[DFT (PBEsol)] MnTe [P63/mmc], +2.4% biaxial strain in the (0001) plane: a-axis lattice constant = 4.068 Å, c = 6.072 Å, ρ = 6.968 g/cm^3, nearest-neighbor distance averaged over all atoms = 2.796 Å, shortest Mn nearest-neighbour distance = 2.796 Å, d_max from Mn to its first coordination shell = 3.036 Å; vs measured: unstrained MnTe (NiAs type, P63/mmc): a = 4.12, c = 6.7 Å (composition may deviate from nominal); unstrained MnTe (hexagonal, P63/mmc): density = 6 g/cm³ (298 K)
[DFT (PBE)] marcasite-type RuTe2 [Pnnm], +3.6% uniaxial strain along [100]: a-axis lattice constant = 5.558 Å, unit-cell edge length b = 6.452 Å, c = 4.025 Å, ρ = 8.198 g/cm^3, nearest-neighbor distance averaged over all atoms = 2.669 Å, shortest Te nearest-neighbour distance = 2.669 Å; vs measured: RuTe2 (Pnnm): a = 5.292, b = 6.404, c = 4.012 Å (on the paper's own axes); unstrained RuTe2 (pyrite, Pa-3): density = 9.066 g/cm³
[DFT (PBEsol)] Si2GeC [P-4m2], +0.8% uniaxial strain along [110]: a-axis lattice constant = 3.432 Å, c = 5.112 Å, ρ = 3.883 g/cm^3, nearest-neighbor distance averaged over all atoms = 2.066 Å, shortest Ge nearest-neighbour distance = 2.325 Å, d_max from Ge to its first coordination shell = 2.325 Å
[DFT (PBEsol)] GdFeO3 [Pm-3m], at 20 GPa: a-axis lattice constant = 3.644 Å, ρ = 8.960 g/cm^3, nearest-neighbor distance averaged over all atoms = 1.973 Å, mean bond length between the Gd site and its 12 nearest neighbours = 2.577 Å; vs measured: GdFeO3 (perovskite, Pnma) at ambient pressure: density = 7.531 g/cm³ (from unit-cell volume)
[DFT (PBEsol)] Si2CN4 [Aea2], +2.4% biaxial strain in the (001) plane: a-axis lattice constant = 5.635 Å, unit-cell edge length b = 14.31 Å, c = 4.799 Å, ρ = 2.131 g/cm^3, nearest-neighbor distance averaged over all atoms = 1.512 Å, shortest Si nearest-neighbour distance = 1.724 Å; vs measured: Si2CN4 (Aea2): a = 5.44, b = 13.58, c = 4.81 Å (powder, diffraction, on the paper's own axes)
[DFT (r2SCAN)] La2Y2Lu2O9 [P3m1]: a-axis lattice constant = 3.726 Å, c = 17.71 Å, ρ = 7.404 g/cm^3, nearest-neighbor distance averaged over all atoms = 2.300 Å
[rev-vdW-DF2] WMoSe2Te2 [Cm]: a-axis lattice constant = 28.07 Å, unit-cell edge length b = 3.417 Å, c = 5.900 Å, ρ = 8.316 g/cm^3, nearest-neighbor distance averaged over all atoms = 2.605 Å, angle between the a and c axes of the conventional cell = 102.1 degrees
[DFT (PBE)] Pb2TiSnO6 [Pmm2], +0.5% uniaxial strain along [100]: a-axis lattice constant = 4.043 Å, unit-cell edge length b = 7.986 Å, c = 4.282 Å, ρ = 8.130 g/cm^3, nearest-neighbor distance averaged over all atoms = 2.062 Å, shortest Pb nearest-neighbour distance = 2.514 Å
[DFT (PBE)] VCrCN [R3m], at 5 GPa: a-axis lattice constant = 2.929 Å, c = 14.05 Å, ρ = 6.154 g/cm^3, nearest-neighbor distance averaged over all atoms = 2.024 Å, mean bond length between the V site and its 6 nearest neighbours = 2.062 Å
[DFT (PBEsol)] ordered In0.5Ga0.5Te [I4/mcm], +1.2% biaxial strain in the (001) plane: a-axis lattice constant = 8.364 Å, c = 6.636 Å, ρ = 6.291 g/cm^3, nearest-neighbor distance averaged over all atoms = 2.823 Å, shortest Te nearest-neighbour distance = 2.658 Å, d_max from Te to its first coordination shell = 2.658 Å
[DFT (PBEsol)] C54-TiSi2, -1% uniaxial strain along [001]: a-axis lattice constant = 4.780 Å, unit-cell edge length b = 8.196 Å, c = 8.423 Å, ρ = 4.188 g/cm^3, nearest-neighbor distance averaged over all atoms = 2.510 Å, shortest Ti nearest-neighbour distance = 2.522 Å; vs measured: TiSi2 (Fddd): a = 4.8, b = 8.268, c = 8.552 Å (diffraction, on the paper's own axes); unstrained TiSi2 (orthorhombic, Fddd): density = 4150 kg/m³
[DFT (PBEsol)] W3MoO12 [P4mm], -1% biaxial strain in the (001) plane: a-axis lattice constant = 5.267 Å, c = 7.954 Å, ρ = 6.317 g/cm^3, nearest-neighbor distance averaged over all atoms = 1.816 Å, shortest W nearest-neighbour distance = 1.747 Å, d_max from W to its first coordination shell = 1.891 Å